Ge$_4$S$_2$SeTe (Pm) by HSE06@PBE => calculated VBM–CBM gap 0.82 eV
anatase-type SnO2 (I41/amd), -4.5% biaxial strain in the (100) plane by HSE06@PBE => calculated VBM–CBM gap 3.84 eV [measured: unstrained SnO2 (phase not stated): band gap = 3.6 eV (bulk, approximate)]
Hf3TiS8 (P-4m2) by r²SCAN+rVV10 => calculated VBM–CBM gap 0.61 eV
ScIn$_2$AlN$_4$ (P4mm), uniaxial [110] strain of +1.6% by DFT-PBE => calculated VBM–CBM gap 0.47 eV
SrZn$_2$PAs (P4mm) by HSE03 => calculated VBM–CBM gap 0.79 eV
titanium(III) oxychloride, two-dimensional structure, in the unit cell of VOCl by optB86b-vdW => calculated VBM–CBM gap 0.00 eV
Al$_5$B$_2$N$_7$ (R3m) by DFT-HSE06 => calculated VBM–CBM gap 4.24 eV
AuInSe$_2$ (P3m1) by DFT-HSE06 => calculated VBM–CBM gap 0.00 eV
boron nitride (Fmm2) by DFT-HSE06 => calculated VBM–CBM gap 4.64 eV [measured: BN (phase not stated): band gap = 6.4 eV (300 K, indirect)]
hexagonal yttrium orthoaluminate (P6$_3$/mmc) by HSE06@PBE => calculated VBM–CBM gap 5.43 eV
Nb (Fm-3m) by RPBE => calculated VBM–CBM gap 0.00 eV [measured: Nb (Im-3m): band gap = 0 eV (a metal, no gap)]
Sc2YBAs4 (Pmmm), at 5 GPa by rSCAN => calculated VBM–CBM gap 0.00 eV
ordered Sn$_{0.25}$Si$_{0.75}$O$_2$ (Immm) by WC => calculated VBM–CBM gap 3.53 eV
CuInO2 (P3m1), -2.25% biaxial strain in the (0001) plane, other dimensions held by PBEsol+U => calculated VBM–CBM gap 0.00 eV
Ge$_2$ZrTiO$_6$ (Pmm2) by PBE0 => calculated VBM–CBM gap 3.16 eV
γ-titanium monohydride (P4$_2$/mmc), under biaxial strain of +2.4% in the (001) plane, other dimensions fixed by DFT-PBEsol => calculated VBM–CBM gap 0.00 eV
TiNbN$_2$ (P4/mmm), in the unit cell of ZrNbN$_2$ by DFT-PBEsol => calculated VBM–CBM gap 0.00 eV
B$_2$PAs (P$\bar{4}$m2) by DFT-HSE06 => calculated VBM–CBM gap 1.81 eV
ZrO2 (P42/nmc), +2.4% biaxial strain in the (001) plane, other dimensions held by DFT-PBEsol => calculated VBM–CBM gap 3.57 eV [measured: unstrained ZrO2 (tetragonal, P42/nmc): band gap = 5.8 eV]
tetragonal perovskite barium titanate by WC => calculated VBM–CBM gap 1.78 eV [measured: band gap = 3.3 eV (n-type)]
BaSeS (Cc) by PBE+D3(BJ) => calculated VBM–CBM gap 0.91 eV
GdAuAl$_3$ (I4mm) by PW91 => calculated VBM–CBM gap 0.00 eV
LaSiGeTaO$_8$ (I$\bar{4}$m2), biaxial ε$_∥$ = +0.75%, (100) plane by SCAN => calculated VBM–CBM gap 3.38 eV
Zn6SSe2Te3 (P3m1) by PBE0 => calculated VBM–CBM gap 2.16 eV
fluorite-type magnesium fluoride by GW (G₀W₀@LDA) => calculated VBM–CBM gap 10.85 eV [measured: MgF2 (P42/mnm): band gap = 12.0 eV]
ordered Ga$_{0.75}$Al$_{0.25}$N (P3m1) by GLLB-SC => calculated VBM–CBM gap 3.82 eV [measured: Ga0.75Al0.25N (alloy): optical gap = 4.2 eV (film, nanostructure, 10 K, approximate absorption edge, waveguide layer in GaN quantum dot heterostructure, photoluminescence excitation)]
BiNbTe₄ (Imma, orthorhombic), (010) plane strained biaxially by -0.5% by optB88-vdW => calculated VBM–CBM gap 0.00 eV
GaAlN$_2$O$_8$ (C2) by B3LYP => calculated VBM–CBM gap 6.48 eV
PbAl2HfO6 (P4/mmm) by HSE06@PBE => calculated VBM–CBM gap 3.45 eV
layered perovskite strontium pyroniobate (Cmc2$_1$) by PW91 => calculated VBM–CBM gap 2.66 eV [measured: optical gap = 3.87 eV (at an unstated temperature, by diffuse reflectance, on a powder)]
Al$_3$As$_2$P (Cmc2$_1$) by HSE06@PBE => calculated VBM–CBM gap 2.46 eV
Fe$_2$Co$_2$Ni (C2/m) by DFT-PBE => calculated VBM–CBM gap 0.00 eV